Simulation summary

Sc4TeS2 (R-3m) / r²SCAN / bulk modulus: 80 GPa
In6Se7 (P2_1/m) / r²SCAN / bulk modulus: 38 GPa
La10S19 (P4_2/n) / r2SCAN+rVV10 / bulk modulus: 79 GPa
SrV4O10 (P-1) / r²SCAN / bulk modulus: 102 GPa
hexagonal tantalum disilicide / r²SCAN / bulk modulus: 196 GPa; vs measured: bulk modulus 192.5 GPa (295 K, resonant ultrasound spectroscopy)
YHf2N3 (P-3m1) / r²SCAN / bulk modulus: 240 GPa
LiMgPdSb (F-43m) / GGA-PBEsol / bulk modulus: 80 GPa
La2MgO2Se2 (Ibam) / r²SCAN / bulk modulus: 54 GPa
PbZr2TiO8 (P2) / r²SCAN / bulk modulus: 155 GPa
ScInTe3 (R3m) / r²SCAN / bulk modulus: 22 GPa
Sr2CuSn6 (Amm2) / r²SCAN / bulk modulus: 45 GPa
Sc3Ge7 (Cmmm) / GGA-PBEsol / bulk modulus: 89 GPa
FeSnF6 (P-1) / r2SCAN+U / bulk modulus: 23 GPa
TaPd2 (Immm) / r²SCAN / bulk modulus: 224 GPa
HgAl2Se4 (Fd-3m) / r²SCAN / bulk modulus: 71 GPa; vs measured: HgAl2Se4 (defect chalcopyrite, I-4): bulk modulus 66 GPa (second-order Birch-Murnaghan fit, high-pressure X-ray diffraction)
Ta4WMn (P4/mmm) / r²SCAN / bulk modulus: 234 GPa
GaSnSb (P-3m1) / r2SCAN+rVV10 / bulk modulus: 49 GPa
Ni5Sn (C2/m) / r²SCAN / bulk modulus: 188 GPa
Os7B3 (P6_3mc) / r²SCAN / bulk modulus: 366 GPa
CdAl4As4Se (R3m) / r²SCAN / bulk modulus: 70 GPa
LiPr2(CN2)2F3 (C2/c) / r²SCAN / bulk modulus: 103 GPa
D88 Zr5Si3 / r²SCAN / bulk modulus: 133 GPa
Sr3Cu2Sc2O5S2 (I4/mmm) / r²SCAN / bulk modulus: 100 GPa
ErHgIn2 (P4/mmm) / r2SCAN+rVV10 / bulk modulus: 73 GPa
RuRh2 (I4/mmm) / r²SCAN / bulk modulus: 297 GPa
α-manganese orthogermanate / r2SCAN+U / bulk modulus: 121 GPa; vs measured: bulk modulus 123 GPa (olivine, powder, 300 K, high-pressure synchrotron x-ray diffraction)
CrSiSe3 (R-3) / r2SCAN+rVV10 / bulk modulus: 37 GPa
Sr3AlO (P4/mmm) / r²SCAN / bulk modulus: 43 GPa
Bi2NiMnO6 (bismuth nickel manganese oxide) (C2/c) / r2SCAN+U / bulk modulus: 137 GPa
CdSb4Se7 (P-3m1) / r2SCAN+D4 / bulk modulus: 35 GPa
Y5AsTe4 (R-3m) / r2SCAN+rVV10 / bulk modulus: 70 GPa
CeMnSi (P4/nmm) / r²SCAN / bulk modulus: 62 GPa